* monoclinic Mo2Cr3C2 in #12: r²SCAN lattice constant a 8.458 Å, lattice constant b 2.862 Å, lattice constant c 6.625 Å, density 8.455 g/cm³, mean distance to the nearest neighbour 2.096 Å, β of the conventional cell 114.4 °
* rhombohedral PbBi2S4 in #166, -3% biaxial strain in the (0001) plane: r2SCAN+rVV10 lattice constant a 3.942 Å, lattice constant c 39.65 Å, density 7.036 g/cm³, mean distance to the nearest neighbour 2.800 Å, shortest distance from S to its first shell of neighbours 2.707 Å, longest distance from S to its first shell of neighbours 2.961 Å; vs experimental value: unstrained PbBi2S4 (galenobismutite, Pnma): density 7.12 g/cm³ (from X-ray cell)
* Li6TaBiO8 in Fmm2, -2% uniaxial strain along [010]: HSE06 lattice constant a 12.01 Å, lattice constant b 11.90 Å, lattice constant c 8.628 Å, density 6.031 g/cm³, mean distance to the nearest neighbour 1.974 Å, shortest distance from Bi to its first shell of neighbours 2.000 Å
* monoclinic ZrSn2S4Se2 in #12: r2SCAN+rVV10 lattice constant a 19.31 Å, lattice constant b 3.711 Å, lattice constant c 6.072 Å, density 4.695 g/cm³, mean distance to the nearest neighbour 2.605 Å, β of the conventional cell 91.39 °
* trigonal RbMgCrBr6 in #149: HSE06 lattice constant a 6.738 Å, lattice constant c 7.806 Å, density 3.469 g/cm³, mean distance to the nearest neighbour 2.644 Å
* monoclinic C5Cl3MnO5Sn in #14: r2SCAN+rVV10 lattice constant a 13.80 Å, lattice constant b 12.91 Å, lattice constant c 12.77 Å, density 2.471 g/cm³, mean distance to the nearest neighbour 1.506 Å, β of the conventional cell 97.31 °; vs experimental value: a = 14.1, b = 13.38, c = 13.27 Å (crystal structure determination, on the paper's own axes)
* orthorhombic VClBr3 in #31, at 0.5 GPa: r2SCAN+D3(BJ) lattice constant a 7.547 Å, lattice constant b 6.474 Å, lattice constant c 6.253 Å, density 3.545 g/cm³, mean distance to the nearest neighbour 2.221 Å, shortest distance from Cl to its first shell of neighbours 2.136 Å
* MoRu6 in C2/m, -2.4% biaxial strain in the (001) plane: r²SCAN lattice constant a 8.349 Å, lattice constant b 3.715 Å, lattice constant c 6.176 Å, density 12.32 g/cm³, mean distance to the nearest neighbour 2.629 Å, shortest distance from Mo to its first shell of neighbours 2.645 Å